crystal & space group & case & experiment & method & remark & result \\
\hline
orthorhombic TiNb$_{2}$Si$_{6}$ & No. 21 & - & - & DFT (PBEsol) & - & ρ$_{calc}$ 5.226 g/cm3; average nearest-neighbour interatomic distance 2.558 Å; cell length a 4.735 Å; unit cell dimension b 8.227 Å; lattice constant c 6.561 Å; average distance from the Nb site to its 10 nearest neighbors 2.685 Å \\
monoclinic Sr$_{2}$YInTe$_{5}$ & No. 4 & cell parameters taken from Ba$_{2}$YInTe$_{5}$ & - & DFT (PBE) & - & computed band gap 0.76 eV \\
monoclinic CSi$_{11}$ & No. 5 & - & - & DFT (PBE) & doubtful & electron effective mass 0.30 m0 \\
trigonal MgAl$_{2}$CGe & No. 156 & at p = 3 GPa & - & DFT-LDA & - & volume 14.5 Å³/atom \\
trigonal MgZnTe$_{2}$ & No. 156 & - & - & DFT (PBE) & - & volume 32.0 Å³/atom \\
trigonal Y$_{2}$InN$_{3}$ & No. 164 & ε_[0001] = -2%, uniaxial & - & PET-OMAD-S (machine-learned potential) & - & strain energy 4.677 meV/atom; longitudinal stress in uniaxial tension (+) or compression (−) -5.400 GPa \\
cubic Cd$_{2}$PdIn & No. 216 & - & - & DFT (r2SCAN) & doubtful & volume 19.3 Å³/atom \\
monoclinic Al$_{4}$P$_{3}$As & No. 6 & - & - & GFN1-xTB (tight binding) & - & volume 21.4 Å³/atom \\
tetragonal BaSrCa$_{2}$Ti$_{4}$O$_{12}$ & No. 139 & +2% isotropic strain within the (001) plane & - & DFT (PBE) & doubtful & hole effective mass m$_{h}$* harmonically averaged over directions 1.284 m0; strain energy 9.962 meV/atom \\
NaSn2As2 & R-3m & at 3 GPa & NaSn2As2 (R-3m) at ambient pressure: volume = 25.55 Å³/atom (diffraction) & DFT (PBE) & - & volume 25.0 Å³/atom \\
hexagonal LiMnNBr & No. 187 & at p = 4 GPa & - & PBE+D3(BJ) & - & volume 11.9 Å³/atom \\
tetragonal monostrontium ruthenate (SrRuO$_{3}$) & No. 140 & ε_[100] = +2.4%, uniaxial & SrRuO3 (Pnma): net moment = 0.324 μB/atom (roughly, extrapolated to 0 K, by SQUID magnetometry, on a single crystal) & WC & - & net spin moment 0.34 μB/atom \\